Simulation summary

1. zinc-blende GaSb [#216]: DFT-PBEsol (remark: doubtful) theoretical density 5.562 g cm⁻³ [measured: density 5.619 g/cm³ (single crystal, 293 K)]
2. hexagonal ordered W0.5Mo0.5S2 [#187], +1% [1-100] uniaxial strain: PBE0@PBE theoretical lowest direct bandgap 2.872 eV [measured: unstrained W0.5Mo0.5S2 (alloy, 2H, P63/mmc): smallest direct gap 1.94 eV (80 K, reflectance spectroscopy)]
3. tetragonal ordered Sc0.5Al0.5N [#115]: GW (G₀W₀@PBE) theoretical energy band gap 3.1 eV
4. gamma-In2Se3 [P61]: HSE06@PBE theoretical lowest direct bandgap 1.820 eV [measured: band gap 1.81 eV (γ)]
5. rhombohedral BiSbSTe2 [#160]: SevenNet-0+D3(BJ) (machine-learned potential) bulk elastic modulus 47 GPa
6. ScLuF6 [P2/m]: DFT-PBEsol theoretical density 5.403 g cm⁻³, b 3.778 Å, lattice parameter c 6.524 Å, conventional-cell β 90.24 degrees, average of the 8 shortest interatomic distances from the Sc site 2.166 Å
7. monoclinic Ge8Si7C [#8], under an applied pressure of 4 GPa: DFT-PBE theoretical energy band gap 0.0 eV
8. tetragonal Mn2FeCo [#99], (110) plane strained biaxially by +1.5%, remaining dimensions unchanged: DFT-PBE magnetic moment per atom 1.7 μB/atom
9. InGaAlP3 [Imm2], +1% biaxial strain in the (001) plane: revPBE orientationally averaged effective hole mass (harmonic average) 0.223 m₀, E_strain 1.474 meV/atom, average in-plane stress (σxx + σyy)/2 (tensile > 0) 1.072 GPa
10. rhombohedral W2MoN3 [#155], ordering with R32 symmetry, 42% of pairs unlike: DFT-PBEsol volume per atom 10 Å³/atom
11. orthorhombic YSc3AlInN6 [#25], -1.6% [100] uniaxial strain: DFT-PBEsol d_max from N to its first coordination shell 2.330 Å, avg. transverse strain εT 0.347 %
12. Ni4AgCoSn2 [R3m]: PET-OMat-S (machine-learned potential) (remark: without LO-TO splitting) maximum zone-center phonon frequency (no LO-TO splitting) 214 cm^-1
13. hexagonal Ti3Co3Ge2Si [#174], ε_biax = +2% in the (0001) plane: SevenNet-0 (machine-learned potential) E_strain 4.478 meV/atom, average in-plane stress (σxx + σyy)/2 (tensile > 0) 2.468 GPa
14. ZrRu3C [Pm-3m]: PET-OMat-S (machine-learned potential) speed of sound (longitudinal, polycrystalline) 6.876 km/s, transverse sound velocity vt of the polycrystalline aggregate 4.064 km/s, Debye characteristic temperature from elastic data 560.4 K
15. monoclinic GaAl2PAs2 [#8], ε_biax = -0.75% in the (001) plane: DFT-PBE orientationally averaged effective hole mass (harmonic average) 0.222 m₀, E_strain 1.119 meV/atom, average in-plane stress (σxx + σyy)/2 (tensile > 0) -1.015 GPa
16. tetragonal Mn3Co3Ga2 [#115]: DFT (LDA) near-Fermi-level density of states (DOS, window half-width ≈ 0.2 eV) 1.354 states/eV per atom, spin polarization P close to the Fermi level -24.32 %, maximum spin magnetic moment on a single atom 2.335 μ_B